Calculated properties

Calculations on Zr4Al(110) [I4/m, no. 87] (slab thickness = 9.9 Å) with hybrid DFT (HSE06) yield a density of electronic states g(E) within roughly 0.2 eV on either side of the Fermi level of 1.015 states/eV per atom.
Calculations on the (100) surface of HfV2P [Cmcm] (5.0 Å film) with DFT (r2SCAN) yield a density of electronic states g(E) within roughly 0.2 eV on either side of the Fermi level of 1.012 states/eV per atom.
Calculations on CV2 [P-3m1, no. 164] with r2SCAN+SOC yield a density of electronic states g(E) within roughly 0.4 eV on either side of the Fermi level of 0.530 states/eV per atom.
With hybrid DFT (HSE06), we obtain for Fe10CoNi [P-1] an E_f of -0.14 eV per atom.
Calculations on S substituting for C in rock-salt NbC [Fm-3m] (1 in 27) with r2SCAN+D3(BJ)-ATM yield a density of electronic states g(E) within roughly 0.4 eV on either side of the Fermi level of 0.358 states/eV per atom.
Calculations on a neutral phosphorus-on-aluminum antisite (P_Al) (site 2 of 3) in In3Al3PAs5 [R3, no. 146] (24-atom supercell) with DFT (r2SCAN) yield a mean outward displacement of first-shell atoms from the defect site of 0.055 Å and a largest displacement magnitude among host-lattice atoms of 0.111 Å.
Calculations on cadmium incorporated on the indium sublattice (Cd_In) in InGa5S6 [P3m1, no. 156] (site fraction 1/4) with HSE06+D3(BJ) (remark: doubtful: it includes the strain energy of another functional's geometry) yield a substitutional energy of 1.53 eV.
Calculations on gallium incorporated on the beryllium sublattice (Ga_Be) in BaBePH [P3m1, no. 156] (site fraction 1/9) with DFT (r2SCAN) yield a lattice parameter a of 4.034 Å, a c of 5.005 Å, a d_avg (doped site to nearest atom) of 1.681 Å and a change in average atomic volume of 1.275 %.
With DFT (r2SCAN), we obtain for VPd2Au2(110) [I4/mmm, no. 139] (slab thickness = 3.9 Å) a density of electronic states g(E) within roughly 0.2 eV on either side of the Fermi level of 0.904 states/eV per atom.
Calculations on gallium [Cmcm, no. 63] with DFT-PBEsol yield a lattice parameter a of 2.713 Å, a b-axis length of 8.068 Å, a c of 3.317 Å, a ρ_calc of 6.378 g/cc, an average nearest-neighbor distance of 2.709 Å and a smallest interatomic separation of 2.709 Å. Experiment gives it a = 2.9, b = 8.13, c = 3.17 Å (257 K, diffraction, on the paper's own axes). Experiment gives Ga (complex, Cmce) a density of 5.91 g/cm³ (298 K).
With DFT (LDA), we obtain for a neutral selenium-on-germanium antisite (Se_Ge) in ordered Sn0.5Ge0.5SSe [P3m1, no. 156] (24-atom supercell) a calculated energy gap between occupied and unoccupied states of 0.180 eV.
Calculations on a slab model of the (100) surface of RhPt5 (ca. 10 Å thick, outermost platinum exchanged for iridium) with TM yield a density of electronic states g(E) within roughly 0.2 eV on either side of the Fermi level of 1.645 states/eV per atom.
Calculations on a sheet of WMo2Se3Te3 [Cm] (1 layer) with r2SCAN+D3(BJ) yield a cleavage energy Ecl of 0.43 J/m².
Calculations on Ni2B [Fm-3m] with DFT (LDA) yield a density of electronic states g(E) within roughly 0.4 eV on either side of the Fermi level of 0.399 states/eV per atom.
With optB88-vdW, we obtain for cubic indium germanate a calculated widest band gap in the vicinity of the Fermi level of 1.317 eV and a calculated energy gap between occupied and unoccupied states of 1.317 eV. Experimentally, In2Ge2O7 (C2/m) has a band gap of 4.43 eV.
With EAM (force field), we obtain for the (110) surface of FeCoAl2 [Fm-3m] (8.0 Å film) a surface energy σ of 1.20 J/m².